Calculated properties

Zn<sub>7</sub>SeS<sub>5</sub>Te in Cm by GGA-PBEsol => formation energy per atom -0.72 eV/atom
Ta4NbCN4 in P3m1 by GGA-PBEsol => cell volume per atom 10.7 Å^3/atom
NaCl-type gallium monotelluride by BEEF-vdW => D(E) averaged from about 0.2 eV below to about 0.2 eV above E<sub>F</sub> 0.465 states/eV per atom, mean magnitude of the group velocity on the Fermi surface 9.924 10⁵ m/s
aluminium monoxycarbide in P-4m2, -1% biaxial strain in the (001) plane by RS-DDH => computed electronic band gap 2.05 eV
ZnVF<sub>6</sub> in P312 by MACE-MPA-0 (machine-learned potential) (remark: without LO-TO splitting) => highest Γ-point phonon frequency 605 1/cm
Sn<sub>2</sub>SSe in I4<sub>1</sub>/amd by r²SCAN => density 5.582 g/cm^3, ⟨d<sub>NN</sub>⟩ 2.901 angstrom, unit-cell edge length a 5.924 angstrom, cell parameter along the c axis 11.81 angstrom, mean distance d<sub>avg</sub> of the 6 nearest atoms from the Sn site 2.960 angstrom
Ba<sub>2</sub>CrVSO<sub>5</sub> in I4mm by OFR2 (remark: not the ground state) => largest local magnetic moment (spin contribution) 2.656 Bohr magnetons
Mo<sub>3</sub>PtGeSi<sub>3</sub> in P4mm, on the lattice of Ru3PtGeSi3 by HSE => computed electronic band gap 0.00 eV
ZrAl2Ga in I4/mmm by PET-OMAD-S (machine-learned potential) => B<sub>0</sub> 100 GPa
PdNi<sub>2</sub>Al in P4/mmm, at 7.5 GPa by r2SCAN+SOC => net magnetic moment μ 0.20 Bohr magnetons per atom
Al3B2As5 in R3m, -1.2% biaxial strain in the (10-10) plane by HSE => computed electronic band gap 1.14 eV
Ta<sub>2</sub>CN in P-3m1 by HSEsol+SOC => cell volume per atom 10.9 Å^3/atom
WC-type niobium(III) nitride, at 5 GPa by r²SCAN => cell volume per atom 10.7 Å^3/atom; vs experimental value: NbN (P-6m2) at ambient pressure: volume 10.44 Å³/atom (diffraction)
NaPtPS<sub>2</sub>O<sub>2</sub> in Ima2 by DD-RSH-CAM => computed electronic band gap 4.91 eV
Tl<sub>2</sub>Te<sub>5</sub> in I4/m by GGA-PBEsol => formation energy per atom -0.01 eV/atom
Hf<sub>4</sub>AsGeN<sub>2</sub> in P-6m2 by MACE-MPA-0 (machine-learned potential) => lowest zone-centre optic mode frequency (negative when imaginary) 54.31 1/cm
Mn<sub>2</sub>AlIn in P4/mmm by optB88-vdW => D(E) averaged from about 0.4 eV below to about 0.4 eV above E<sub>F</sub> 0.692 states/eV per atom, spin polarisation near the Fermi level -35.98 %, largest local magnetic moment (spin contribution) 2.749 Bohr magnetons
NaRhO<sub>2</sub> in R3m by PBEsol+DMFT => long-time d-shell moment in the paramagnet (maximum over sites) 0.023 Bohr magnetons, largest instantaneous d-shell moment m<sub>inst</sub> 0.990 Bohr magnetons
RuCoNiAl3 in P4mm, +2% biaxial strain in the (001) plane by GGA-PBEsol => E<sub>strain</sub> 10.01 meV atom⁻¹, mean biaxial stress (tension positive) 6.463 GPa
BeCd<sub>3</sub>Se<sub>4</sub> in I-42m, on the lattice of BeZn3Se4 by HSE (remark: without LO-TO splitting) => highest Γ-point phonon frequency 600 1/cm
Ga<sub>2</sub>SeTe<sub>2</sub> in Cc by LDA (remark: doubtful: it includes the strain energy of another functional's geometry) => formation energy per atom -0.34 eV/atom
MgCa<sub>3</sub>O<sub>4</sub> in P-43m, on the lattice of MgCd3O4 by r²SCAN => lowest zone-centre optic mode frequency (negative when imaginary) 146.9 1/cm
Zr<sub>4</sub>Si<sub>4</sub>Se<sub>3</sub>S in I4mm by PBE0-1/3 (remark: doubtful: it includes the strain energy of another functional's geometry) => ZrSiS–ZrSiSe mixing energy (P4/nmm endmembers as reference) 9.216 meV atom⁻¹
MgAg2TiSe4 in I-4, +0.75% shear strain between [110] and [001] by TPSSh => computed lowest direct bandgap 2.149 eV